First-principles data

CaCdS2O8 (space group Amm2) by DFT (PBEsol) -> me* 0.52 m0
ordered In0.5Ga0.5Sb (space group P3m1, #156), -4.5% [0001] uniaxial strain by DFT (PBEsol) -> energy relative to the unstrained structure 17.79 meV per atom, σ_uniaxial (tensile > 0) -3.972 GPa
Mg4As2Se (space group P4/mmm, #123) by MACE-MPA-0 (machine-learned potential) -> bulk modulus K 50 GPa
Hf2Ru2AsP (space group P-6, #174) by DFT (PBE) -> density of states N(E) averaged over approximately EF ± 0.4 eV 0.472 states/eV per atom
NiHfO3 (space group R3c, #161) by DFT (PBE) -> net spin moment 0.00 μB/atom
YbH2 (space group Pnma, #62) by rSCAN (remark: 4f levels left out) -> calculated band-gap energy 3.43 eV
PdNiSi2 (space group Pmn21, #31), ε = +3% along [001], all other strain components zero by DFT (PBE) -> density of states N(E) averaged over approximately EF ± 0.2 eV 0.273 states/eV per atom, energy relative to the unstrained structure 8.581 meV per atom, σ_uniaxial (tensile > 0) 6.338 GPa
Sn2CSi5 (space group Cmm2, #35), ε = -2.25% along [010], all other strain components zero by r2SCAN meta-GGA -> calculated band-gap energy 0.00 eV
BaCaV2O6 (space group P4/mmm, #123), at the lattice parameters of SrCaV2O6 by DFT (PBE) (remark: doubtful) -> net spin moment 0.07 μB/atom
ordered PbGe0.5Sn0.5 (space group R3m, #160) by SCAN -> density of states N(E) averaged over approximately EF ± 0.2 eV 0.254 states/eV per atom
TaP (space group P-6m2) by WC -> atomic volume 15.6 Å^3/atom
thenardite-type Ag2SO4, biaxially strained by -3% in the (100) plane by HSE06@PBE -> calculated band-gap energy 3.09 eV; vs lab value: unstrained Ag2SO4 (orthorhombic, Fddd): band gap = 3.86 eV (powder, 300 K, UV-vis-NIR diffuse reflectance)
Sc3Y3AlN7 (space group Cm, #8) by DFT (PBEsol) -> calculated smallest valence-to-conduction band gap at the same k-point 0.827 eV
Zr3Ge3N8 (space group R3, #146), biaxially strained by +2.4% in the (0001) plane by DFT (PBE) -> unit-cell edge length a 10.33 angstrom, lattice parameter c 6.397 angstrom, ρ 5.089 g/cm3, average nearest-neighbor distance ⟨dNN⟩ 1.927 angstrom, min. N–1NN distance 1.863 angstrom, longest N bond length in the first coordination shell 2.092 angstrom
HfSiC2 (space group R3m, #160) by LDA (VWN) (remark: doubtful) -> directional harmonic mean hole mass ⟨1/mh*⟩⁻¹ 1.175 m0
In2GaAlO6 (space group R3), +3% uniaxial strain along [11-20] by GW (G₀W₀@PBE) -> calculated smallest valence-to-conduction band gap at the same k-point 3.534 eV
ordered Ta0.5Nb0.5C (space group P-6, #174) by DFT (PBEsol) (remark: doubtful: it includes the strain energy of another functional's geometry) -> heat of formation -0.14 eV per atom
2H epsilon-GaSe by SevenNet-0+D3(BJ) (machine-learned potential) -> heat of formation -0.58 eV per atom; vs lab value: formation enthalpy = -159 kJ/mol (298 K)
SiGe (space group Imm2), -1.6% uniaxial strain along [100] by DFT (PBEsol) -> atomic volume 21.1 Å^3/atom
GeSi9 (space group I-4m2) by SevenNet-l3i5 (machine-learned potential) -> atomic volume 20.7 Å^3/atom
Sn2TiTaO6 (space group Pmm2, #25), biaxially strained by +2% in the (001) plane by SevenNet-l3i5 (machine-learned potential) -> energy relative to the unstrained structure 8.212 meV per atom, mean in-plane stress σ∥ (positive = tensile) 4.810 GPa
GeSi2N4 (space group Cc, #9), biaxially strained by -2% in the (001) plane by DFT (PBEsol) (remark: doubtful) -> directional harmonic mean hole mass ⟨1/mh*⟩⁻¹ 1.283 m0, energy relative to the unstrained structure 14.22 meV per atom
marcasite-type OsSb2, +2% [100] uniaxial strain by r2SCAN meta-GGA -> calculated smallest valence-to-conduction band gap at the same k-point 0.925 eV
SnZnSi2O6 (space group C2/c), +0.75% biaxial strain in the (100) plane by DFT (PBEsol) -> atomic volume 13.5 Å^3/atom